First-principles data

Within r2SCAN, PdSrBaO3 in Imm2 is found to have an average volume per atom of 16.3 A^3/atom.
PdBr2F in Immm was studied in r2SCAN+rVV10, where its average volume per atom equals 23.7 A^3/atom.
Within r2SCAN+rVV10, SrAl2O(BO3)2 in R-3c is found to have an average volume per atom of 13.8 A^3/atom. In experiments on it, the volume is 13.76 Å³/atom (diffraction).
Within r2SCAN+rVV10, Zn4Sb2S7 in Cm is found to have an average volume per atom of 22.9 A^3/atom.
Within r2SCAN, Th2AgSi3 in Imm2 is found to have an average volume per atom of 21.4 A^3/atom.
Li2ZnAl2 in R-3m was studied in r2SCAN, where its average volume per atom equals 15.0 A^3/atom.
PdBa2O2Cl2 in I4/mmm was studied in r2SCAN, where its average volume per atom equals 20.8 A^3/atom.
SnHgRh2 in Fm-3m was studied in PBEsol, where its average volume per atom equals 16.4 A^3/atom.
Nb2CdO6 in P-3 was studied in HSE06, where its average volume per atom equals 12.8 A^3/atom.
Within r2SCAN+rVV10, BiPO4 in C2/c is found to have an average volume per atom of 11.7 A^3/atom. Measurements on BiPO4 (P21/m) find a volume of 13.44 Å³/atom (diffraction).
CCl4 in I-43m was studied in rev-vdW-DF2, where its average volume per atom equals 27.2 A^3/atom.
Within r2SCAN+rVV10, LiCrSn2Se6 in P-31m is found to have an average volume per atom of 23.9 A^3/atom.
GeSb in Fm-3m was studied in PBEsol, where its average volume per atom equals 23.5 A^3/atom.
Within r2SCAN+rVV10, InLuRb2F6 in R3 is found to have an average volume per atom of 19.5 A^3/atom.
ErOI in P4/nmm was studied in optB86b-vdW, where its average volume per atom equals 23.0 A^3/atom.
YAs2P3 in P-1 was studied in r2SCAN, where its average volume per atom equals 21.8 A^3/atom.
Th2SrN2H4 in I4/mmm was studied in r2SCAN, where its average volume per atom equals 16.1 A^3/atom.
LiPdH in Pmmm was studied in r2SCAN, where its average volume per atom equals 9.9 A^3/atom.
Within vdW-DF3-opt2, GaNaK2P2 in Ibam is found to have an average volume per atom of 25.0 A^3/atom. Measurements on it find a volume of 25.56 Å³/atom (diffraction).
Na7SbS6 in R3 was studied in r2SCAN, where its average volume per atom equals 24.9 A^3/atom.
ThO(OH)Cl in P3m1 was studied in HSE06, where its average volume per atom equals 17.4 A^3/atom.
BeZn2I6 in C222 was studied in r2SCAN+rVV10, where its average volume per atom equals 34.8 A^3/atom.
PtRuSc2 in Fm-3m was studied in r2SCAN, where its average volume per atom equals 16.8 A^3/atom.
Ti2MgNH in P3m1 was studied in r2SCAN, where its average volume per atom equals 11.9 A^3/atom.
Within r2SCAN+rVV10, AuHgAgI4 in I-4 is found to have an average volume per atom of 35.8 A^3/atom.
NiOsBe2 in Fm-3m was studied in r2SCAN, where its average volume per atom equals 9.8 A^3/atom.
Ba5Si3 in I4/mcm was studied in r2SCAN+rVV10, where its average volume per atom equals 36.8 A^3/atom. Experimentally, Ba5Si3 (P4/ncc) has a volume of 36.77 Å³/atom (diffraction).
Within r2SCAN, LiCu4Al in F-43m is found to have an average volume per atom of 13.0 A^3/atom.
MgEu3Si2O8 in P21/c was studied in r2SCAN, where its average volume per atom equals 12.7 A^3/atom.
Sn2RbF5 in Cm was studied in r2SCAN+rVV10, where its average volume per atom equals 18.3 A^3/atom.
Within r2SCAN, MgN6 in Pnnm is found to have an average volume per atom of 13.7 A^3/atom.
In2CdI4 in I-42m was studied in r2SCAN+rVV10, where its average volume per atom equals 37.5 A^3/atom.